{"formula": "Sc6MgZnO2", "sg": "Fm-3m", "case": "+1.6% biaxial strain in the (110) plane, other dimensions held", "xc": "DFT-r2SCAN", "computed energy band gap [eV]": 0.00}
{"formula": "GaAl5SbAs5", "sg": "Pmm2, No. 25", "case": "applied [100]–[010] shear of +3%", "xc": "PET-OMAD-S (machine-learned potential)", "energy relative to the unstrained structure [meV/atom]": 1.614, "shearing stress [GPa]": 0.715}
{"formula": "bismuth tantalate", "sg": "I41/amd, No. 141", "xc": "DFT-PBEsol", "atomic volume [Å³/atom]": 15.7, "experiment": "BiTaO4 (Pnna): volume = 13.72 Å³/atom (diffraction)"}
{"formula": "Rh5Ni", "sg": "Cmmm, No. 65", "case": "in the unit cell of Rh5Pt", "xc": "r2SCAN+rVV10", "average DOS within approximately ±0.2 eV of the Fermi level [states/eV per atom]": 1.226, "spin polarisation of the electronic states near the Fermi level [%]": -3.53, "maximum spin magnetic moment on a single atom [μ_B]": 1.014}
{"formula": "kesterite CZTSe", "sg": "I-4, No. 82", "case": "biaxially strained by +2.25% in the (110) plane", "xc": "DFT-r2SCAN", "cell parameter along the c axis [Å]": 11.64, "ρ_calc [g/cm³]": 5.475, "mean nearest-neighbour distance [Å]": 2.459, "minimum first-shell coordination distance d_min of Sn [Å]": 2.594, "longest Sn bond length in the first coordination shell [Å]": 2.614, "relative change in the (110) interplanar spacing [%]": -1.667, "experiment": "unstrained Cu2ZnSnSe4 (I-4): density = 5.67 g/cm³; unstrained Cu2ZnSnSe4 (tetragonal, I-4): c = 11.347 Å"}
{"formula": "Pt2Pd5", "sg": "C2/m, No. 12", "case": "biaxially strained by -2% in the (001) plane", "xc": "WC", "average DOS within approximately ±0.2 eV of the Fermi level [states/eV per atom]": 1.896}
{"formula": "B2 cobalt monosilicide", "case": "biaxially strained by -1.5% in the (001) plane", "xc": "r2SCAN+SOC", "average DOS within approximately ±0.2 eV of the Fermi level [states/eV per atom]": 0.473, "maximum spin magnetic moment on a single atom [μ_B]": 0.888, "maximum absolute m_orb over all atomic sites [μ_B]": 0.015}
{"formula": "Hf4Zr2CoBi2", "sg": "Amm2, No. 38", "xc": "MACE-MPA-0 (machine-learned potential)", "bulk modulus [GPa]": 113}
{"formula": "Ni2Ag2In5Bi", "sg": "P3m1", "case": "at 1.5 GPa", "xc": "DFT-r2SCAN", "average DOS within approximately ±0.2 eV of the Fermi level [states/eV per atom]": 0.450}
{"formula": "ordered Sc0.4In0.4Ga0.2N", "sg": "R3m, No. 160", "case": "at 10 GPa", "xc": "PET-OMat-S (machine-learned potential)", "atomic volume [Å³/atom]": 11.2}
{"formula": "Mg2Sc2O5", "sg": "P63/mmc, No. 194", "xc": "DFT-PBEsol", "atomic volume [Å³/atom]": 12.2}
{"formula": "AuSnSb", "sg": "P3m1, No. 156", "xc": "DFT-PBEsol", "frequency of the lowest Γ-point optical mode (negative values denote imaginary frequencies) [cm^-1]": 92.57}
{"formula": "HfSnGe2O8", "sg": "C2/m, No. 12", "xc": "DFT-r2SCAN", "CBM effective mass [mₑ]": 0.31}
{"formula": "Ba4PtSI2", "sg": "P2/m, No. 10", "xc": "mBEEF", "average DOS within approximately ±0.2 eV of the Fermi level [states/eV per atom]": 0.613}
{"formula": "AlGaS2Te", "sg": "Pmm2, No. 25", "case": "applied [100]–[001] shear of +1.5%", "xc": "DFT-PBEsol", "remark": "doubtful", "directional harmonic mean hole mass ⟨1/mh*⟩⁻¹ [mₑ]": 1.699}
{"formula": "BaMnO2", "sg": "P3121, No. 152", "xc": "DFT-r2SCAN", "computed energy band gap [eV]": 0.21}
{"formula": "C4H20B4I2N2O6", "sg": "P-1, No. 2", "case": "at 3 GPa", "xc": "r2SCAN+D3(BJ)", "remark": "doubtful", "CBM effective mass [mₑ]": 8.15}
{"formula": "In4Ga2Se5S", "sg": "P3m1, No. 156", "case": "at 6 GPa", "xc": "HSE06+D3", "remark": "doubtful", "CBM effective mass [mₑ]": 0.35}
{"formula": "GaAl3P3As", "sg": "Pm", "xc": "DFT-r2SCAN", "computed direct gap Eg,dir [eV]": 1.797}
{"formula": "ruthenium tetroxide", "sg": "C2/c, No. 15", "case": "-3% biaxial strain in (100), no Poisson relaxation", "xc": "rev-vdW-DF2", "CBM effective mass [mₑ]": 2.35}
{"formula": "Nb9Ir", "sg": "C2/m, No. 12", "xc": "PET-OMat-S (machine-learned potential)", "heat of formation [eV/atom]": -0.17}
{"formula": "nitronium nitrate (dinitrogen pentoxide)", "case": "at 0.5 GPa", "xc": "r2SCAN+D3(BJ)", "atomic volume [Å³/atom]": 11.1, "experiment": "N2O5 (P63/mmc) at ambient pressure: volume = 11.89 Å³/atom (diffraction)"}
{"formula": "ZnCoSe2", "sg": "P-4m2, No. 115", "xc": "r2SCAN+rVV10", "remark": "not the ground state", "bulk modulus [GPa]": 26}
{"formula": "BaAu2Al2", "sg": "C2/m, No. 12", "case": "at 0.5 GPa", "xc": "DFT (LDA)", "remark": "doubtful: it includes the strain energy of another functional's geometry", "enthalpy relative to the P4/nmm phase [meV/atom]": 77.42}
{"formula": "GaBr2I", "sg": "P63/mmc, No. 194", "xc": "M05", "computed energy band gap [eV]": 3.57}
{"formula": "ordered TaIr6Al0.5Ga0.5", "sg": "I4/mmm, No. 139", "xc": "DFT-PBEsol", "average DOS within approximately ±0.4 eV of the Fermi level [states/eV per atom]": 0.732}
{"formula": "BaYFeNiO5", "sg": "P4mm", "xc": "vdW-DF", "average DOS within approximately ±0.2 eV of the Fermi level [states/eV per atom]": 0.395, "spin polarisation of the electronic states near the Fermi level [%]": -19.84, "maximum spin magnetic moment on a single atom [μ_B]": 3.580}
{"formula": "Na3CrH6", "sg": "C2/m", "case": "-1.5% biaxial strain in the (001) plane, other dimensions held", "xc": "DFT-HSE06", "E_onset (α = 10 μm⁻¹) [eV]": 5.353, "optical reflectivity at a wavelength of 589 nm [%]": 8.019, "n at 589 nm": 1.790, "k at 589 nm": 0.000, "n at 193 nm": 2.086, "k at 193 nm": 1.217}
{"formula": "Hf2Al2C3", "sg": "C2/m, No. 12", "xc": "MACE-MPA-0 (machine-learned potential)", "atomic volume [Å³/atom]": 12.7}
{"formula": "H4SnNCl3", "sg": "R3, No. 146", "xc": "MACE-MPA-0 (machine-learned potential)", "heat of formation [eV/atom]": -0.89}
{"formula": "Au4Pb", "sg": "I4/m", "xc": "DFT-HSE06", "remark": "doubtful: it relaxed to a cell whose proportions differ from the given one's by over 8%", "frequency of the lowest Γ-point optical mode (negative values denote imaginary frequencies) [cm^-1]": 37.16}
{"formula": "SrRh2SiGe", "sg": "Fmm2, No. 42", "case": "Fmm2 site ordering", "xc": "DFT-PBEsol", "average DOS within approximately ±0.4 eV of the Fermi level [states/eV per atom]": 0.351, "relative energy vs. I4mm ordering [meV/atom]": -0.414}